Computed values

Sn₅Si₂C (P3m1, no. 156) was studied in PBEsol, where its density of electronic states g(E) within roughly 0.2 eV on either side of the Fermi level equals 0.270 states/eV per atom. Within HSE06, KLiCu2Br4 (I222) (-0.5% uniaxial strain along [010]) is found to have a minimum optical phonon frequency ω_min at the Γ point (imaginary modes negative) of 32.49 1/cm. Within r2SCAN+D4, SbTeI (P3m1, no. 156) is found to have a volume per atom of 36.8 A^3/atom. Experimentally, SbTeI (C2/m) has a volume of 34.63 Å³/atom (diffraction). Zr2Ti3VC6 (P4/mmm) was studied in optB86b-vdW (remark: doubtful: it includes the strain energy of another functional's geometry), where its formation energy equals -0.80 eV atom⁻¹.